Calculated properties

crystal	symmetry	case	method	remark	result	experiment
ordered NbSe₀.₇₅S₀.₂₅	P-6m2	-	r2SCAN meta-GGA	-	volume 17.4 Å³ per atom	-
TaNiGe	P63mc	-	r2SCAN+rVV10	-	calculated band gap 0.00 eV	-
Ag₂CsCl₂I	P2₁/m	-	r2SCAN meta-GGA	-	mean distance from Ag to its 2 nearest neighbours 2.613 Å	-
Sn₃Ge₂C	I-4m2	+1% uniaxial deformation along [001]	DFT (PBEsol)	without LO-TO splitting	top optical phonon 440 cm⁻¹	-
ZrSc₂MgO	P4/mmm	-	MACE-MPA-0 (machine-learned potential)	-	volume 18.6 Å³ per atom	-
MgSiO₃ post-perovskite	-	-1% uniaxial deformation along [010]	SCAN+rVV10	-	volume 8.0 Å³ per atom	unstrained MgSiO3 (Pbca): volume = 10.42 Å³/atom (diffraction)
MnPtO4	I41md	-	r2SCAN meta-GGA	not the ground state	density 8.643 g/cm³; mean distance to the nearest neighbour 1.897 Å; lattice constant a 6.330 Å; lattice constant c 6.024 Å; mean distance from the Mn site to its 6 nearest neighbours 1.900 Å	-
Zn₃PdSr	I4mm	-	r2SCAN meta-GGA	-	resistivity times mean free path, ρλ (along c) 18.60 10⁻¹⁶ Ω m²	-
TaVW2	Imm2	-	MACE-MPA-0 (machine-learned potential)	-	bulk modulus 289 GPa	-
ordered In₀.₈Al₀.₂As	I-4m2	-	r2SCAN meta-GGA	-	mean electron mass 0.04 electron masses	-
Y₂CN₂O₂	P6₃/mmc	+0.75% uniaxial deformation along [0001]	DD-r2SCANH	-	calculated smallest direct gap 6.225 eV	-
Zr2WN3	Immm	-	revTPSS	doubtful: it includes the strain energy of another functional's geometry	energy of formation -1.19 eV per atom	-
IrCoNi2Si2	P4mm	-	SevenNet-l3i5 (machine-learned potential)	-	lowest optical phonon at the zone centre (negative if imaginary) 109.6 cm⁻¹	-
PdCoAs	F-43m	-	r2SCAN meta-GGA	doubtful: a missing or small moment may come from starting with too little spin, or none	lowest optical phonon at the zone centre (negative if imaginary) 194.3 cm⁻¹	-
Mg₄As₂O	I4/mmm	-	DFT-LDA	-	bulk modulus 85 GPa	-
CuAu-ordered InCuS₂	P-4m2	+1% (001) biaxial strain, out-of-plane dimension fixed	BEEF-vdW	-	lowest optical phonon at the zone centre (negative if imaginary) 65.70 cm⁻¹	-